When LuNi2Si2 in I4/mmm ((001) in-plane biaxial strain of -1%) is calculated with r²SCAN, the volume is 14.1 Å³ per atom. Experimentally, unstrained LiNbO3 (R-3c) has a volume of 10.29 Å³/atom (diffraction). When paraelectric LiNbO3 in R-3c ((11-20) in-plane biaxial strain of -1%) is calculated with PBE, the volume is 10.7 Å³ per atom. As measured, unstrained WO3 (P21/c) has a volume of 13.24 Å³/atom (diffraction). We ran r²SCAN on WO3 in Cmcm (+3.6% uniaxial strain along [001]) and found that its volume is 14.3 Å³ per atom. We ran GFN1-xTB (tight binding) on ordered WS1.75Se0.25 in P3m1 ((0001) in-plane biaxial strain of +0.8%) and found that its volume is 17.5 Å³ per atom. When CdPbAs2 in P-4m2 is calculated with PET-MAD-S 1.6 (machine-learned potential), the volume is 29.9 Å³ per atom. When TaVO5 (Pnma) at ambient pressure is measured, the volume is 16.19 Å³/atom (diffraction). When TaVO5 in P21/m (at a pressure of 10 GPa) is calculated with r²SCAN, the volume is 12.3 Å³ per atom. When ZrWO2 in P-6 (at 2 GPa) is calculated with PBE, the volume is 12.0 Å³ per atom. We ran PET-OMat-S (machine-learned potential) on ordered Al0.75In0.25N in Pm-3m (-1% uniaxial deformation along [110]) and found that its volume is 9.7 Å³ per atom. We ran PBEsol on TaNbP2O10 in Pm and found that its volume is 13.4 Å³ per atom. We ran PBE+D3(BJ) on NbSnS2Se2 in Cm and found that its volume is 22.5 Å³ per atom. We ran r²SCAN on ordered SnSe0.75S0.25 in Pm-3m and found that its volume is 26.4 Å³ per atom. When Si2CO6 in C222 (at a pressure of 5 GPa) is calculated with PBEsol, the volume is 11.3 Å³ per atom.